compound	space group	system	method	remark	result	lab value
Co2PtSi6(0 0 1)	Immm, orthorhombic	17.3 Å thick film	vdW-DF-cx	-	DOS near E_F (about ±0.2 eV) 0.383 states/eV per atom	-
AlGaIn2Sb4	Pmm2, orthorhombic	-	DFT (LDA)	-	E_f -0.09 eV per atom	-
LaSeBr	Pnma	(010) surface, 6.8 Å film	DFT (PBE)	-	surface formation energy 0.14 J/m^2	-
CdCu2Mg2O6Zn	Cm, monoclinic	-	MACE-MPA-0 (machine-learned potential)	-	atomic volume 12.8 Å3/atom	-
InGaTe2	-	neutral Ga vacancy (site 2 of 2) in a sheet, 36-atom cell	DFT (PBE)	-	thickness d from the bottommost to the topmost atom 5.352 angstrom; mean radial shift ⟨Δr⟩ of the defect's first neighbours (negative if inward) -0.625 angstrom; largest atomic shift in the host crystal 1.197 angstrom	-
AlLaO6ScY	R3, rhombohedral	-	DFT (PBE)	doubtful	conduction-band effective mass 1.92 m₀	-
half-Heusler MnNiSb	-	-	MACE-MPA-0 (machine-learned potential)	-	atomic volume 17.3 Å3/atom	volume = 17.35 Å³/atom (diffraction)
Cu2Al3	C2/m	(010) surface, 8.7 Å film	DFT (r2SCAN)	-	DOS near E_F (about ±0.2 eV) 0.328 states/eV per atom	-
HfSSe	-	neutral missing Se atom (V_Se) in a sheet, calculated in a cell of 36 atoms	DFT (r2SCAN)	-	vacuum work function 4.75 eV	-
HfTi7Si8	Fmmm	neutral Ti vacancy (site 2 of 4), 32-atom cell, from the pure elements	SCAN	doubtful: it includes the strain energy of another functional's geometry	formation energy E_f 1.46 eV	-
Si5C2Ge3	Imm2	(100) surface, 7.0 Å film	DFT (LDA)	-	vacuum work function 4.69 eV	-
SnSiC2	R3m	-	DFT (PBE)	-	C13 58.41 GPa; C33 383.7 GPa; C44 98.53 GPa	-
CN2NbW2	C2, monoclinic	-	DFT (PBEsol)	-	atomic volume 10.3 Å3/atom	-
AlCu2InSe4	I-4, tetragonal	-	optB88-vdW	-	theoretical largest E_g near the Fermi energy 0.484 eV; theoretical electronic gap between occupied and empty levels 0.484 eV	-
Ta2O5	Pmmn	(010) surface, 6.5 Å film	vdW-DF	-	electron affinity 3.49 eV	Ta2O5 (phase not stated): electron affinity = 3.3 eV
Sc3AlN4	C2/m	(010) surface, 7.7 Å film	DFT (PBEsol)	-	surface formation energy 2.86 J/m^2	-
SnSiGeC	R3m	-	DFT (PBE)	-	theoretical VBM–CBM gap 0.00 eV	-
Cu5Ni2(1 0 0)	C2/m, monoclinic	8.2 Å thick film	DFT (PBEsol)	-	surface formation energy 2.11 J/m^2	-
3R-MoSSe	-	freestanding sheet, layer count 1	DFT (LDA)	doubtful	electron affinity 4.46 eV	-
GeHfMn	P-62m, hexagonal	-	DFT (PBEsol)	-	a-axis lattice constant 6.536 angstrom; unit-cell edge length c 3.767 angstrom; calculated density 10.94 g/cm3; average distance from each atom to its closest neighbor 2.560 angstrom; shortest interatomic contact 2.450 angstrom	a = 6.699, c = 3.803 Å
β-Ti3Au	Pm-3n	-	DFT (r2SCAN)	-	DOS near E_F (about ±0.4 eV) 1.003 states/eV per atom	-
I2O6S	C2/c, monoclinic	freestanding sheet, layer count 1	HSE06@PBE	-	theoretical E_g^dir 3.490 eV	-
potassium tetrafluoroaurate	I4/mcm, tetragonal	F-site Se (Se_F), site fraction 1/16	rSCAN	doubtful	theoretical largest E_g near the Fermi energy 0.805 eV	-
Ba2LaNbO6(0 1 0)	C2/m, monoclinic	12.1 Å thick film	DFT (PBEsol)	-	ionisation energy 5.03 eV	-
ordered W0.5Mo0.5S2	C2/m, monoclinic	freestanding sheet, layer count 1	DFT (PBE)	doubtful: it includes the strain energy of another functional's geometry	E_f -0.89 eV per atom	-
CGeSi4	Imm2, orthorhombic	neutral missing Si atom (V_Si) (site 4 of 4), 30-atom host supercell, chemical potentials taken from the elemental phases	DFT (LDA)	-	formation energy E_f 1.96 eV	-
alpha-cobalt(0001)	P6_3/mmc, hexagonal	9.9 Å thick film	DFT (PBEsol)	-	surface formation energy 2.55 J/m^2	Co (β (HCP), P63/mmc): mean surface energy = 2.1 J/m²
ordered CaAs0.5P2.5	Cm, monoclinic	-	DFT (r2SCAN)	-	E_f -0.71 eV per atom	-
Pd2Ni2AuIn5	Pm	-	DFT (PBE)	doubtful: it includes the strain energy of another functional's geometry	E_f -0.22 eV per atom	-
MgO5Sn2	Cmcm, orthorhombic	-	DFT (LDA)	-	atomic volume 12.7 Å3/atom	-
KO12Rb3Ta4	Cm, monoclinic	-	DFT (PBEsol)	-	mean separation ⟨d⟩ between rubidium and its 4 closest neighbors 2.773 angstrom; mean separation ⟨d⟩ between potassium and its 4 closest neighbors 2.768 angstrom	-
PbZrS3	Pnma	-	PET-MAD-S 1.6 (machine-learned potential)	-	E_f -1.40 eV per atom	-